Calculated properties

When tantalum at the zirconium position (Ta_Zr) in BaZr2F10 in C2/c, #15 (Δμ at the growth limit of lowest defect ΔH_f) is calculated with r2SCAN with HSE06 band edges, the formation energy with Fermi level at valence band top (charge +1) is -5.56 eV, the formation energy with Fermi level at valence band top (charge 0) is 0.92 eV and the formation energy with Fermi level at valence band top (charge -1) is 8.88 eV.
When Ni6AuZn5 in P2/m, #10 is calculated with r²SCAN, the field gradient Vzz (Au) is -3.37 ×10²¹ V/m², the field gradient's asymmetry (Au) is 0.42, the quadrupole coupling size (Au) is 44.6 MHz and the highest NQR line (Au) is 23.0 MHz.
We ran r²SCAN on Na2CeCrSe4 in P2/m, #10 and found that its plasma frequency is 0.86 eV, its rms Fermi velocity is 1.03 ×10⁵ m/s, its resistivity times mean free path is 103 ×10⁻¹⁶ Ω m², its lowest plasma frequency is 0.67 eV, its highest plasma frequency is 0.97 eV and its resistivity times mean free path along best axis is 73.4 ×10⁻¹⁶ Ω m².
When CuAuNb2S4 in P-3m1, #164 is calculated with r²SCAN, the quadrupole coupling size (Au) is 538 MHz and the highest NQR line (Au) is 269 MHz.
When SiGe(110)/CuGaSe2(110) is calculated with r2SCAN+rVV10, the interface dipole is 0.17 eV.
We ran r2SCAN+rVV10 on α-Li2IrO3 and found that its calculated least direct gap is 0.56 eV. Experiment gives it a band gap of 0.34 eV (optical conductivity onset).
We ran r2SCAN shifted to the HSE06 gap on Li4FeN2 in P-1 and found that its calculated onset above band gap is 0.07 eV, its onset of direct absorption at 10 per μm is 2.04 eV, its direct absorption at 589 nm is 16 per μm and its efficiency of an ideal solar cell 0.5 μm thick by direct absorption is 27.3 %.
We ran r²SCAN on Yb3TaO6 in C2/m, #12 and found that its mean Bader basin volume (Yb) is 14.1 Å³, its mean Bader basin volume (Ta) is 9.0 Å³ and its mean Bader basin volume (O) is 13.6 Å³.
We ran r²SCAN on MgAuGa in Pnma, #62 and found that its field gradient Vzz (Au) is 20.3 ×10²¹ V/m² and its field gradient's asymmetry (Au) is 0.59.
We ran r2SCAN+rVV10 on Sr2AuAs2 in C2/m, #12 and found that its field gradient Vzz (Au) is 44.5 ×10²¹ V/m², its field gradient's asymmetry (Au) is 0.25, its quadrupole coupling size (Au) is 589 MHz and its highest NQR line (Au) is 297 MHz.
When the 189Os Mössbauer spectrum of Ba2OsN4 in P21/m is calculated with r²SCAN, the quadrupole coupling (Os) is 3.00 mm/s, the field gradient Vzz (Os) is 4.22 ×10²¹ V/m² and the field gradient's asymmetry (Os) is 0.87.
When Cd on Ag's site in delafossite AgRhO2 in R-3m (in the growth that favours it most) is calculated with r2SCAN with HSE06 band edges (remark: further charges may be stable), the formation energy with Fermi level at valence band top (charge +1) is 0.14 eV.
We ran HSE06 on N on O's site next to a vacancy of O in rhombohedral LaAlO3 in R-3c and found that its transition level above valence band (+3/+2) is 1.24 eV, its transition level below conduction band (+3/+2) is 4.23 eV, its transition level above valence band (+2/+1) is 1.75 eV, its transition level below conduction band (+2/+1) is 3.71 eV, its transition level above valence band (+1/0) is 3.74 eV and its transition level below conduction band (+1/0) is 1.72 eV.
When NaHgScCl6 in P-31c, #163 is calculated with r2SCAN+rVV10, the field gradient Vzz (Hg) is 3.31 ×10²¹ V/m², the field gradient's asymmetry (Hg) is 0.00, the quadrupole coupling size (Hg) is 31.0 MHz and the highest NQR line (Hg) is 15.5 MHz.
We ran r²SCAN on Mg2TiSnO6 in R3, #146 and found that its rms displacement along one axis at 298 K (Mg) is 0.070 Å, its rms displacement along one axis at 298 K (Ti) is 0.057 Å, its rms displacement along one axis at 298 K (Sn) is 0.054 Å and its rms displacement along one axis at 298 K (O) is 0.069 Å.
When V2Al3 in P4/m, #83 is calculated with r²SCAN, the energy above hull is 82 meV/atom.